compound, space group, system, method, result, experimental value
Nb16CuPt, No. 65, -, r²SCAN, lattice parameter a 9.929 angstrom; b-axis lattice constant 13.80 angstrom; c-axis length 4.597 angstrom; crystallographic density Dx 9.203 g/cm^3; avg. NN distance rNN 2.793 angstrom; smallest first-neighbour distance of platinum 2.817 angstrom, -
Cu2SnGeO6, Pmm2, -, r2SCAN+D3(BJ), lattice parameter a 3.077 angstrom; b-axis lattice constant 7.779 angstrom; c-axis length 4.959 angstrom; crystallographic density Dx 5.798 g/cm^3; avg. NN distance rNN 1.882 angstrom; smallest first-neighbour distance of tin 1.955 angstrom, -
NiPtCuAl3, No. 25, under an applied pressure of 7.5 GPa, r²SCAN, lattice parameter a 4.112 angstrom; b-axis lattice constant 4.108 angstrom; c-axis length 5.367 angstrom; crystallographic density Dx 7.295 g/cm^3; avg. NN distance rNN 2.417 angstrom; smallest first-neighbour distance of aluminum 2.428 angstrom, -
Sc5AgS8, No. 216, (111)-plane biaxial strain: -1%, HSE06, lattice parameter a 10.70 angstrom; crystallographic density Dx 3.193 g/cm^3; avg. NN distance rNN 2.491 angstrom; smallest first-neighbour distance of scandium 2.459 angstrom; longest Sc–neighbour distance in the first coordination sphere 2.659 angstrom; ε⊥ (normal to the (111) plane) 0.949 %, -
SrPbGeSe4, No. 40, -, r²SCAN, lattice parameter a 10.48 angstrom; b-axis lattice constant 10.47 angstrom; c-axis length 7.460 angstrom; crystallographic density Dx 5.545 g/cm^3; avg. NN distance rNN 2.547 angstrom; smallest first-neighbour distance of selenium 2.364 angstrom, -
CdO, Pm-3m, at 12 GPa, r²SCAN, lattice parameter a 2.836 angstrom; crystallographic density Dx 9.347 g/cm^3; avg. NN distance rNN 2.456 angstrom; smallest first-neighbour distance of cadmium 2.456 angstrom; longest Cd–neighbour distance in the first coordination sphere 2.456 angstrom; relative change in volume ΔV/V0 -6.444 %, "CdO (cubic, Fm-3m) at ambient pressure: density 8150 kg/m³ (298 K)"
BaMgSeSO8, R3, at 10 GPa, HSE06, lattice parameter a 4.822 angstrom; c-axis length 20.89 angstrom; crystallographic density Dx 4.745 g/cm^3; avg. NN distance rNN 1.689 angstrom; smallest first-neighbour distance of selenium 1.626 angstrom; longest Se–neighbour distance in the first coordination sphere 1.638 angstrom, -
Co4Pt3Mn2, No. 12, (001)-plane biaxial strain: -1.2%, PBEsol, lattice parameter a 10.91 angstrom; b-axis lattice constant 3.604 angstrom; c-axis length 5.970 angstrom; crystallographic density Dx 13.84 g/cm^3; avg. NN distance rNN 2.507 angstrom; smallest first-neighbour distance of platinum 2.566 angstrom, -
CsUAgSe3, Cmcm, -, PBEsol, lattice parameter a 4.169 angstrom; b-axis lattice constant 15.69 angstrom; c-axis length 10.67 angstrom; crystallographic density Dx 6.811 g/cm^3; avg. NN distance rNN 2.787 angstrom, "a = 4.219 Å (single crystal, 153 K, single-crystal X-ray diffraction, on the paper's own axes)"
Pd7Sn3, No. 12, (001)-plane biaxial strain: +2%, r²SCAN, lattice parameter a 14.71 angstrom; b-axis lattice constant 4.225 angstrom; c-axis length 5.633 angstrom; crystallographic density Dx 10.89 g/cm^3; avg. NN distance rNN 2.710 angstrom; smallest first-neighbour distance of tin 2.680 angstrom, -
C2H8N6NiS2, No. 14, under an applied pressure of 4 GPa, r2SCAN+rVV10, lattice parameter a 9.076 angstrom; b-axis lattice constant 6.505 angstrom; c-axis length 5.560 angstrom; crystallographic density Dx 2.443 g/cm^3; avg. NN distance rNN 1.204 angstrom; smallest first-neighbour distance of sulfur 1.757 angstrom, "C2H8N6NiS2 (P21/c): a = 9.381, c = 6.057 Å (293 K, X-ray diffraction, on the paper's own axes)"
Cu4Co8Sn3Si, R-3m, -, PBEsol, lattice parameter a 4.075 angstrom; c-axis length 40.10 angstrom; crystallographic density Dx 9.585 g/cm^3; avg. NN distance rNN 2.423 angstrom; smallest first-neighbour distance of tin 2.508 angstrom; longest Sn–neighbour distance in the first coordination sphere 2.896 angstrom, -
Zr2Mn3Ga, No. 166, under an applied pressure of 5 GPa, r²SCAN, lattice parameter a 4.862 angstrom; c-axis length 12.53 angstrom; crystallographic density Dx 8.100 g/cm^3; avg. NN distance rNN 2.585 angstrom; average distance from the Zr site to its 16 nearest neighbors 2.934 angstrom, -
Ir3NiCu2, No. 99, -, r²SCAN, lattice parameter a 2.698 angstrom; c-axis length 10.58 angstrom; crystallographic density Dx 16.44 g/cm^3; avg. NN distance rNN 2.559 angstrom, -
chi-WCo3, -, (0001)-plane biaxial strain: +1.2%, PBEsol, lattice parameter a 5.107 angstrom; c-axis length 4.016 angstrom; crystallographic density Dx 13.21 g/cm^3; avg. NN distance rNN 2.478 angstrom; smallest first-neighbour distance of cobalt 2.466 angstrom; longest Co–neighbour distance in the first coordination sphere 2.628 angstrom, "unstrained WCo3 (D019, Ni3Sn type, P63/mmc): a = 5.11, c = 4.1 Å"
ordered Ge0.5Si0.5O2, No. 109, (001)-plane biaxial strain: +1.5%, r²SCAN, lattice parameter a 6.172 angstrom; c-axis length 5.501 angstrom; crystallographic density Dx 5.221 g/cm^3; avg. NN distance rNN 1.780 angstrom; smallest first-neighbour distance of silicon 1.758 angstrom; longest Si–neighbour distance in the first coordination sphere 1.897 angstrom, -
Ni3Ga, I4/mmm, +0.75% uniaxial strain along [110], r²SCAN, lattice parameter a 3.659 angstrom; c-axis length 6.619 angstrom; crystallographic density Dx 9.214 g/cm^3; avg. NN distance rNN 2.467 angstrom; smallest first-neighbour distance of gallium 2.467 angstrom; longest Ga–neighbour distance in the first coordination sphere 2.594 angstrom, -
C19H14F6N2, P-1, at 1 GPa, HSE06+D3, lattice parameter a 8.941 angstrom; b-axis lattice constant 8.733 angstrom; c-axis length 11.18 angstrom; crystallographic density Dx 1.649 g/cm^3; avg. NN distance rNN 1.187 angstrom; smallest first-neighbour distance of carbon 1.075 angstrom, "C19H14F6N2 (P-1): a = 8.858, b = 9.351, c = 11.404 Å (single crystal, 90 K, single-crystal X-ray diffraction, on the paper's own axes)"
beta-MoB, No. 63, -, r²SCAN, lattice parameter a 3.146 angstrom; b-axis lattice constant 8.496 angstrom; c-axis length 3.083 angstrom; crystallographic density Dx 8.606 g/cm^3; avg. NN distance rNN 2.082 angstrom; smallest first-neighbour distance of boron 1.847 angstrom, "a = 3.142, b = 8.496, c = 3.072 Å (on the paper's own axes), density 8.4 g/cm³ (β)"
Sr3Sc2HfO9, P-3m1, -, r²SCAN, lattice parameter a 5.813 angstrom; c-axis length 7.135 angstrom; crystallographic density Dx 5.370 g/cm^3; avg. NN distance rNN 2.214 angstrom, -
DyAgCu4, No. 216, (111)-plane biaxial strain: +2%, PBEsol, lattice parameter a 7.081 angstrom; crystallographic density Dx 9.821 g/cm^3; avg. NN distance rNN 2.597 angstrom; smallest first-neighbour distance of silver 2.858 angstrom; longest Ag–neighbour distance in the first coordination sphere 3.086 angstrom; ε⊥ (normal to the (111) plane) -1.859 %, "unstrained DyAgCu4 (AuBe5 type, F-43m): a = 7.112 Å (powder, X-ray diffraction)"
SnSi6C3Ge4, No. 8, -, PBEsol, lattice parameter a 10.95 angstrom; b-axis lattice constant 3.163 angstrom; c-axis length 13.05 angstrom; crystallographic density Dx 4.530 g/cm^3; avg. NN distance rNN 2.137 angstrom; lattice parameter β (conventional cell) 95.41 °, -
C8H6S2, P21/c, +1.5% uniaxial strain along [001], HSE06+D3, lattice parameter a 8.429 angstrom; b-axis lattice constant 5.810 angstrom; c-axis length 8.301 angstrom; crystallographic density Dx 1.441 g/cm^3; avg. NN distance rNN 1.195 angstrom; smallest first-neighbour distance of hydrogen 1.079 angstrom, "C8H6S2 (P21/c): a = 7.734, b = 5.729, c = 8.933 Å (single crystal, 133 K, single-crystal X-ray diffraction, on the paper's own axes)"
ilmenite-type NiTiO3, -, under an applied pressure of 4 GPa, r²SCAN, lattice parameter a 5.005 angstrom; c-axis length 13.61 angstrom; crystallographic density Dx 5.218 g/cm^3; avg. NN distance rNN 1.898 angstrom; smallest first-neighbour distance of oxygen 1.868 angstrom; longest O–neighbour distance in the first coordination sphere 2.086 angstrom, "NiTiO3 (R-3) at ambient pressure: density 5.097 g/cm³; NiTiO3 (ilmenite, R-3) at ambient pressure: a = 5.044, c = 13.819 Å"